Calculated properties

Formula & Space group & Method & Mean atomic volume [Å³ per atom] & observed \\
\hline
MnP-type PtGe & Pnma, orthorhombic & r²SCAN & 16.5 & volume 16.14 Å³/atom (diffraction) \\
SrBi2O6 & P-31m & SCAN & 15.9 & volume 15.77 Å³/atom (diffraction) \\